## LaPd₃Ge [Imma, orthorhombic]
PBEsol results
average volume per atom: 19.4 Å³ per atom

## Ag5Cu3 [P2/m], +0.8% biaxial strain in the (001) plane
PBEsol results
average volume per atom: 14.8 Å³ per atom

## Mg₃Hg₄Se₂Te₅ [R3m, rhombohedral], -0.8% uniaxial strain along [0001]
PBEsol results
average volume per atom: 31.9 Å³ per atom

## Au₃Cu [I4/mmm, tetragonal]
r²SCAN+SOC results
average volume per atom: 16.0 Å³ per atom
lab value: Au3Cu (Pm-3m): volume 15.76 Å³/atom (diffraction)

## MnPt₄Ni₅ [P4/m, tetragonal]
PBEsol results
average volume per atom: 12.6 Å³ per atom

## Ti2W2CoPt3Si8 [C2/m]
r²SCAN results
average volume per atom: 14.3 Å³ per atom

## Ag₄SnSiS₂Te₄ [Cm, monoclinic]
HSE06 results
average volume per atom: 28.7 Å³ per atom

## GeBr₄ (germanium tetrabromide) [I4̄2m, tetragonal], at 6 GPa
r²SCAN+D3(BJ)-ATM results
average volume per atom: 25.7 Å³ per atom
lab value: GeBr4 (P21/c) at ambient pressure: volume 34.68 Å³/atom (93 K, diffraction)

## Sr₃Al₂Cd₄ [C2/m, monoclinic]
HISS results
average volume per atom: 28.6 Å³ per atom

## Nb2Mn [I4/mmm]
MACE-MPA-0 (machine-learned potential) results
average volume per atom: 15.6 Å³ per atom

## LuInPbCl₆ [P312, trigonal]
r²SCAN results
average volume per atom: 32.8 Å³ per atom

## BaMg₂Au₂ [I4/mmm, tetragonal], +0.75% uniaxial strain along [001]
r²SCAN results
average volume per atom: 25.3 Å³ per atom

## MgVSbO₆ [Cm, monoclinic]
HSE06 results
average volume per atom: 11.7 Å³ per atom

## CaZn₂As₂ [P4/nmm, tetragonal]
LDA results
average volume per atom: 19.1 Å³ per atom
lab value: CaZn2As2 (P-3m1): volume 21.03 Å³/atom (diffraction)

## Ir₆Pt [C2/m, monoclinic]
r²SCAN+rVV10 results
average volume per atom: 14.2 Å³ per atom

## Sc₃CoGa₃Ge₂ [P6̄2m, hexagonal], +1.5% uniaxial strain along [1-100]
PBEsol results
average volume per atom: 16.4 Å³ per atom